According to r2SCAN, Lu2PtGe6 in Cmce has a density of 9.44 g/cm³, an energy above competing phases of 21 meV/atom, a cohesive energy of 4.75 eV/atom and a states at Fermi level of 0.17 per eV per atom.
According to PBEsol, cubic AcB6 in No. 221 has a shear modulus of 151 GPa and a Young's modulus of 355 GPa.
At the r2SCAN level, MnCo2 in I4/mmm shows a net magnetic moment of 2.37 μB per atom.
According to r2SCAN+U, monoclinic KFeP2O7 in No. 14 has a volume of 13.3 Å³ per atom. As measured, KFeP2O7 (P21/c) has a volume of 13.10 Å³/atom (diffraction).
At the HSE06 level, YBi3O6 in R-3 shows a volume of 17.6 Å³ per atom.
According to the study of a defect in HSE06 (with r2SCAN's lattice and size correction), F on O's site in BeSiO3 in Ibam has a dopant donor level below the conduction-band bottom, by HSE06 of 2.76 eV, a defect's acceptor level by HSE06, above the valence-band top of 4.80 eV and a defect's deepest level by HSE06, from the nearer band edge of 2.76 eV.
According to HSE06, rhombohedral YAlSe2 in No. 166 has a calculated least direct gap of 1.27 eV and a calculated band gap with spin-orbit coupling of 0.09 eV.
According to r2SCAN+U+rVV10, orthorhombic La2Cu3O6 in No. 65 has a largest atomic moment of 0.61 μB, a magnetisation of 0.00 T, a size of the spin polarisation at Fermi level of 0.00 % and a lead of parallel spins over the best other order of -83 meV per magnetic atom.
According to r2SCAN, monoclinic Na2Si6O13 in No. 4 has a density of 2.37 g/cm³, an energy above competing phases of 8 meV/atom and a cohesive energy of 6.08 eV/atom.
According to HSE06, trigonal CaSbAsO6 in No. 149 has a calculated least direct gap of 5.40 eV.
According to HSE06, orthorhombic SrPtO3 in No. 62 has a calculated band gap of 1.75 eV.
At the HSE06 level, rhombohedral PbNbF6 in No. 166 shows a calculated least direct gap of 2.27 eV.
According to r2SCAN, rhombohedral Sc7Fe6Ga in No. 148 has a net magnetic moment of 0.70 μB per atom.
According to r2SCAN+rVV10, monoclinic MgZnBeTe3 in No. 9 has a density of 4.82 g/cm³, an energy above competing phases of 29 meV/atom and a cohesive energy of 3.13 eV/atom.
At the r2SCAN+rVV10 level, the (0001) rhombohedral Tl3AsSe3 surface in No. 160 shows a surface energy of 0.32 J/m².
At the r2SCAN+rVV10 level, Li6ZnGeSi2Te2Se8 in C2 shows a net magnetic moment of 0.00 μB per atom.
According to r2SCAN, the (01-12) trigonal ZnBe2N2 surface in No. 164 has a surface energy of 1.39 J/m².
According to r2SCAN, tetragonal TiCoGa5 in No. 127 has a volume of 15.3 Å³ per atom.
According to r2SCAN+rVV10, cubic Sr4PdSe3 in No. 221 has a formation energy of -1.85 eV per atom.
According to r2SCAN+U, interstitial H in Mg7FeO8 in Fm-3m has a binding energy of one added H atom of -3.03 eV, a volume that one added H atom takes up of 5.4 Å³ and a change of the cell's net moment with one H atom added of 1 μB.
At the HSE06+D3 level, trigonal Bi3Al3Mo2Se13 in No. 149 (spin polarization neglected) shows a calculated least direct gap of 1.57 eV and a density of 6.69 g/cm³.
At the r2SCAN+U level, Cs3HfMo2(SO4)6 in P3 shows a calculated band gap of 1.59 eV.
At the HSE06 level, cubic Ag2ZnBr2Cl2 in No. 216 shows a calculated band gap of 3.00 eV.
According to r2SCAN, tetragonal SmRu2Si2 in No. 129 has a density of 8.03 g/cm³, an energy above competing phases of 147 meV/atom and a states at Fermi level of 0.56 per eV per atom.
At the r2SCAN level, the (001) monoclinic Zr6C2N surface in No. 12 shows a surface energy of 1.66 J/m².
At the HSE06 level, tetragonal NaNdO2 in No. 141 (remark: 4f levels left out) shows a calculated least direct gap of 4.97 eV.
At the r2SCAN level, monoclinic CaCo3As8O16 in No. 10 shows a largest atomic moment of 2.56 μB, a magnetisation of 0.08 T and a lead of parallel spins over the best other order of -5 meV per magnetic atom.
According to r2SCAN, RbAgHfTe2S in P21/m has a formation energy of -1.12 eV per atom.
At the HSE06 level, Ba4Sc2Hf2O11 in Ima2 shows a calculated least direct gap of 3.36 eV.
According to r2SCAN, Cu2Hg2Be3SiTe8 in C2 has a net magnetic moment of 0.00 μB per atom.
According to r2SCAN, the (10-11) trigonal Ba13Au14As14 surface in No. 147 has a work function of 3.51 eV.
According to r2SCAN, tetragonal Gd3Lu4ScH8O8 in No. 81 has a bulk modulus of 136 GPa.